We ran LDA (VWN) on PbO (Pnma, no. 62) (at a pressure of 3 GPa) and found that its calculated minimum direct band gap is 1.656 eV. As measured, PbO (P4/nmm) at ambient pressure has a smallest direct gap of 2.84 eV (300 K, optical absorption).
When Ca2MgSbAs (Cmc21, no. 36) is calculated with DFT (PBEsol), the mh* (harmonic average over directions) is 0.256 m_0, the GH is 28.73 GPa, the Hill-averaged Young's modulus is 70.41 GPa, the Poisson's ratio (Voigt–Reuss–Hill average) is 0.225 and the longitudinal sound velocity vl (polycrystalline) is 4.626 km/s.
When MgHgZnCdTe4 (Cm) (-3% biaxial strain in the (010) plane) is calculated with DFT (PBEsol), the lowest zone-centre optic mode frequency (negative when imaginary) is 22.17 cm⁻¹.
When PbSn2ZnTe4 (C2/m, no. 12) is calculated with DFT (PBEsol), the average DOS within approximately ±0.2 eV of the Fermi level is 0.190 states/eV per atom.
We ran hybrid DFT (HSE06) on LaCoH6 (R-3m, no. 166) (under biaxial strain of -0.5% in the (0001) plane) and found that its calculated minimum direct band gap is 3.433 eV.
We ran DFT (r2SCAN) on Mn3Pt2 (P4/mmm) (remark: not the ground state; doubtful) and found that its formation energy from the elements is -0.49 eV atom⁻¹.
We ran DFT (r2SCAN) on Y2NbVO8 (I-4m2) and found that its formation energy from the elements is -3.37 eV atom⁻¹.
We ran optB86b-vdW on BaCuAgO2 (C2/c, no. 15) (remark: doubtful: it includes the strain energy of another functional's geometry) and found that its formation energy referenced to the I41/amd phases of BaCu2O2 and BaAg2O2 is -9.045 meV/atom.
We ran DFT (PBEsol) on YZrInGa (P4mm, no. 99) (remark: without LO-TO splitting) and found that its highest Γ-point phonon frequency is 200 cm⁻¹.
When Li2GaAlO4 (I-4, no. 82) is calculated with r2SCAN+D3(BJ), the mean atomic volume is 10.2 Å³/atom.
When Sn2Si7Ge (Cm, no. 8) is calculated with HSEsol, the calculated bandgap energy is 0.70 eV.
When MgPdAgIn (F-43m, no. 216) is calculated with AM05, the mean atomic volume is 17.2 Å³/atom.
We ran DFT (r2SCAN) on CsTlCu2Br3Cl (P1) (+1.2% biaxial strain in the (001) plane) and found that its elastic strain energy is 0.473 meV/atom and its average in-plane normal stress (+ tensile, − compressive) is 0.176 GPa.
When Ti2TaAl5 (Pmmm, no. 47) is calculated with r2SCAN+rVV10, the formation energy from the elements is -0.41 eV atom⁻¹.
When Gd2MnFe2 (Immm) is calculated with PET-OMat-S (machine-learned potential) (remark: without LO-TO splitting), the highest Γ-point phonon frequency is 209 cm⁻¹.
We ran optPBE-vdW on Ag2ZnPbS4 (I-42m, no. 121) (at a pressure of 3 GPa) and found that its average DOS within approximately ±0.2 eV of the Fermi level is 0.240 states/eV per atom.
When Hf2Ru (P4/mmm) is calculated with MACE-MPA-0 (machine-learned potential), the mean atomic volume is 18.6 Å³/atom.
We ran DD-PBE0 on YSc2GaN4 (Pmm2) (on the lattice of YIn2GaN4) and found that its calculated bandgap energy is 3.58 eV.
We ran r2SCAN+SOC on Hf4InPtN2 (P-6m2, no. 187) and found that its formation energy from the elements is -1.24 eV atom⁻¹.
We ran DFT (PBEsol) on CdCl3 (C2, no. 5) (remark: doubtful) and found that its lattice constant a is 11.89 angstrom, its lattice parameter b is 6.100 angstrom, its lattice parameter c is 8.605 angstrom and its β (conventional cell) is 125.0 deg.
We ran hybrid DFT (HSE06) on MoNi2 (Fd-3m) (on the lattice of NbNi2) and found that its magnetic moment per atom is 0.84 Bohr magnetons per atom.
When YHfIr2 (P4/mmm, no. 123) is calculated with DFT (PBEsol), the formation energy from the elements is -0.84 eV atom⁻¹.
When PNO (Cc, no. 9) (under biaxial strain of +2% in the (001) plane) is calculated with DFT (LDA), the mean atomic volume is 12.1 Å³/atom.
We ran PET-MAD-S 1.6 (machine-learned potential) on RbCl2F (P4/mmm) (-0.5% uniaxial strain along [100]) and found that its lowest zone-centre optic mode frequency (negative when imaginary) is 64.64 cm⁻¹.